Computed values

hexagonal close-packed nickel by GGA-PBE -> density 8.930 g/cm³, mean distance to the nearest neighbour 2.485 Å, lattice constant a 2.485 Å, lattice constant c 4.081 Å, shortest distance from Ni to another atom 2.485 Å; vs experiment: a = 2.495, c = 4.088 Å (α, hcp, 298 K); Ni (Fm-3m): density 8.902 g/cm³ (at STP)
CdHg3S3Te (space group P3m1) by PET-OMAD-S (machine-learned potential) -> formation energy -0.26 eV per atom
Ga₂In₂As₃Sb (space group R3m, rhombohedral), +1.5% uniaxial strain along [0001] by GGA-PBEsol -> energy relative to the unstrained cell 1.669 meV/atom, uniaxial stress, positive in tension 1.454 GPa
ZnHg₃S₃Se (space group Pm, monoclinic) by PET-MAD-S 1.6+D3(BJ) (machine-learned potential) -> formation energy -0.43 eV per atom
Mn2PdZn (space group P4/mmm) by r2SCAN meta-GGA -> density of states within about 0.4 eV of the Fermi level 0.569 states/eV per atom, largest spin moment on one atom 3.886 μB
Ge₃Si (space group P6̄m2, hexagonal), -1% uniaxial strain along [0001] by r2SCAN meta-GGA -> computed smallest direct gap 0.302 eV
Ta2CoCuSn2 (space group P3m1) by LAK -> density of states within about 0.2 eV of the Fermi level 0.531 states/eV per atom
marcasite-type ruthenium diphosphide (space group Pnnm, orthorhombic), -1.5% biaxial strain in the (100) plane by CHGNet 0.3.0 (machine-learned potential) -> energy relative to the unstrained cell 2.503 meV/atom, mean in-plane stress, positive in tension -1.588 GPa
V3Al (space group Pm-3n) by WC -> density of states within about 0.2 eV of the Fermi level 1.961 states/eV per atom
In2SbBi (space group P4mm), +1.5% uniaxial strain along [100] by PBE+D3(BJ) -> lattice constant c 4.774 Å, density 8.170 g/cm³, mean distance to the nearest neighbour 3.054 Å, shortest distance from Sb to its first shell of neighbours 3.037 Å, longest distance from Sb to its first shell of neighbours 3.049 Å, mean transverse strain -0.550 %
Y₃GaN₄ (space group P3m1, trigonal) by GGA-PBE (remark: without LO-TO splitting) -> highest zone-center phonon 593 cm⁻¹
Al₄GaAs₅ (space group R3m, rhombohedral), -1.2% uniaxial strain along [0001] by GGA-PBEsol -> lattice constant a 4.026 Å, lattice constant c 48.56 Å, density 4.036 g/cm³, mean distance to the nearest neighbour 2.444 Å, shortest distance from As to its first shell of neighbours 2.440 Å, longest distance from As to its first shell of neighbours 2.457 Å
Co₃Rh (space group P6̄m2, hexagonal), at 5 GPa by GGA-PBEsol -> computed band gap 0.00 eV
Ti₂Pb₂P₃F₃ (space group Pmmm, orthorhombic), -1.5% biaxial strain in the (001) plane by GGA-PBEsol -> longest distance from Pb to its first shell of neighbours 3.112 Å, strain normal to the (001) plane 1.015 %
zinc aluminate (space group Fd3̄m, cubic), on the lattice of ZnGa2O4 by SevenNet-l3i5 (machine-learned potential) -> bulk modulus 127 GPa; vs experiment: ZnAl2O4 (normal spinel, Fd-3m): bulk modulus 201.7 GPa (high-pressure powder X-ray diffraction)
lead titanate (space group Amm2, orthorhombic), +2% biaxial strain in the (001) plane, other dimensions held by MACE-MPA-0 (machine-learned potential) -> energy relative to the unstrained cell 9.826 meV/atom, mean in-plane stress, positive in tension 5.704 GPa